DFT results

1. ordered Sn0.2Si0.8C [P3m1]: GFN1-xTB (tight binding) directional harmonic mean hole mass ⟨1/mh*⟩⁻¹ 1.138 m_e
2. tin monocarbide (SnC) [P3m1]: rVV10 mean atomic volume 17.5 Å³/atom
3. ordered Na0.5Li0.5YTe2 [Cm]: SevenNet-l3i5 (machine-learned potential) ΔEf -1.29 eV/atom
4. Hf2ZrSnO8 [Cmmm], at 1.5 GPa: PET-OMat-S (machine-learned potential) mean atomic volume 12.7 Å³/atom
5. ordered MoS0.25Se1.5Te0.25 [Pm]: GFN1-xTB (tight binding) (remark: doubtful: it relaxed to a cell whose proportions differ from the given one's by over 8%) calculated direct gap Eg,dir 1.046 eV
6. OSb2Se2 [P4/nmm], -1% uniaxial strain along [100]: PBE+D3(BJ) lattice parameter c 14.07 Å, density 6.359 g/cm^3, mean NN distance 2.510 Å, shortest center-to-vertex distance in the O coordination polyhedron 2.304 Å, maximum first-shell bond length around oxygen 2.324 Å, average Poisson strain 0.371 %
7. zirconium mononitride (ZrN) [P6_3/mmc], +0.75% uniaxial strain along [11-20]: DFT-LDA near-Fermi-level density of states (DOS, window half-width ≈ 0.2 eV) 0.255 states/eV per atom, strain energy 0.838 meV per atom, uniaxial stress (tension positive) 3.331 GPa
8. silver(I) bromide (AgBr) [Cmcm]: r2SCAN meta-GGA density 6.716 g/cm^3, mean NN distance 2.856 Å, unit-cell parameter a 3.891 Å, b 11.70 Å, lattice parameter c 4.079 Å, mean distance between the silver site and the 7 closest atoms 2.949 Å [observed: AgBr (face centered cubic, Fm-3m): density 6.47 g/cm³]
9. h-BN [P63/mmc]: DFT-LDA mean atomic volume 8.5 Å³/atom [observed: volume 9.04 Å³/atom (diffraction)]
10. MoNbSe4 [P-6m2], -0.8% biaxial strain in the (0001) plane: PBE+D3(BJ) mean atomic volume 20.1 Å³/atom
11. AlInN3Sc [P3m1], +3.6% shear strain between [1-100] and [0001]: AM05 directional harmonic mean hole mass ⟨1/mh*⟩⁻¹ 0.572 m_e
12. AgInO6V2 [P4/mmm]: PET-OMat-S (machine-learned potential) mean atomic volume 11.5 Å³/atom
13. ordered Sn0.5Ge0.5Se, 2D sheet, +1.5% biaxial strain in its plane: r2SCAN+rVV10 EA 3.89 eV
14. CSiSnTa [Pmn2_1]: MACE-MPA-0 (machine-learned potential) (remark: doubtful: it relaxed to a cell whose proportions differ from the given one's by over 8%) softest optical mode frequency at q = 0 (negative if unstable) 47.10 1/cm
15. Al2NbNi [I-4m2]: r2SCAN meta-GGA ΔEf -0.28 eV/atom
16. CRh2W2 [R-3m]: GGA-PBEsol ΔEf -0.07 eV/atom
17. MnNiRhSi [F-43m]: PET-OMat-S (machine-learned potential) softest optical mode frequency at q = 0 (negative if unstable) 134.7 1/cm
18. MoNTi [I4_1md]: GGA-PBE unit-cell parameter a 4.229 Å, lattice parameter c 8.187 Å, density 7.159 g/cm^3, mean NN distance 2.056 Å, shortest center-to-vertex distance in the Ti coordination polyhedron 2.047 Å, maximum first-shell bond length around titanium 2.115 Å
19. MnO4Rb6 [P6_3mc]: PBE+U ΔEf -1.35 eV/atom
20. ordered HgS0.5Se0.5 [R-3m]: r2SCAN meta-GGA (remark: doubtful: it includes the strain energy of another functional's geometry) ΔEf -0.12 eV/atom
21. CuSbS2 [R-3m]: PET-OMat-S (machine-learned potential) C44 12.08 GPa, Poisson's ratio (Hill) 0.442, longitudinal wave velocity of the polycrystalline aggregate 3.937 km/s, polycrystalline transverse sound velocity 1.268 km/s, Debye temperature (elastic) 161.1 K [observed: CuSbS2 (Pnma): longitudinal speed of sound 3.13 km/s (single crystal, ultrasound)]
22. gallium(III) phosphide (GaP) [P6_3mc], on the lattice of InP: MACE-MPA-0 (machine-learned potential) C44 27.77 GPa, Poisson's ratio (Hill) -0.001, longitudinal wave velocity of the polycrystalline aggregate 4.227 km/s, polycrystalline transverse sound velocity 2.991 km/s, Debye temperature (elastic) 323.1 K [observed: unstrained GaP (F-43m): Poisson's ratio 0.31 (single crystal), longitudinal speed of sound 6.32 km/s (298 K), transverse speed of sound 3.75 km/s; unstrained GaP (cubic, F-43m): Debye temperature 445 K (300 K)]
23. hexagonal tungsten mononitride [P-6m2]: MS2 mean atomic volume 10.1 Å³/atom [observed: volume 10.23 Å³/atom (diffraction)]
24. NiCuAl2 [P4/mmm]: MACE-MPA-0 (machine-learned potential) Voigt–Reuss–Hill shear modulus 50.84 GPa, Hill Young's modulus EH 136.8 GPa, C11 182.0 GPa, C12 128.6 GPa, C13 136.2 GPa, C33 162.5 GPa
25. silicon diphosphate (SiP2O7) [P6_3/m], +3% biaxial strain in the (0001) plane: GGA-PBEsol (remark: without LO-TO splitting) highest Γ-point phonon frequency 1253 1/cm [observed: unstrained SiP2O7 (cubic, Pa-3): highest zone-centre phonon 1234 cm⁻¹ (polycrystal, Ag mode, Raman spectroscopy)]
26. lead zirconium oxide (PbZrO3) [Amm2], +2% biaxial strain in the (001) plane, other dimensions held: GGA-PBE mean NN distance 2.124 Å, shortest center-to-vertex distance in the Pb coordination polyhedron 2.364 Å, maximum first-shell bond length around lead 2.706 Å
27. HgZnS2 [P63mc], +2.4% uniaxial strain along [11-20]: Stillinger-Weber (force field) (remark: without LO-TO splitting) highest Γ-point phonon frequency 448 1/cm
28. cadmium silicon diarsenide (CdSiAs2) [P3m1]: RPBE calculated Eg 0.00 eV [observed: CdSiAs2 (chalcopyrite, I-42d): band gap 1.55 eV (at Γ)]
29. Ge2SSnTe2 [Cm], -1% uniaxial strain along [010]: HSE06@PBE calculated direct gap Eg,dir 0.905 eV
30. Al3LuO6 [R3]: MACE-MPA-0+D3(BJ) (machine-learned potential) C44 104.0 GPa, Poisson's ratio (Hill) 0.275, longitudinal wave velocity of the polycrystalline aggregate 7.439 km/s, polycrystalline transverse sound velocity 4.141 km/s, Debye temperature (elastic) 647.1 K
31. gamma titanium monoaluminide: GGA-PBEsol compression modulus 118 GPa [observed: TiAl (γ, P4/mmm): bulk modulus 110 GPa (298 K)]
32. SnSiC2 [P-4m2]: HSE06 hybrid DFT calculated direct gap Eg,dir 2.768 eV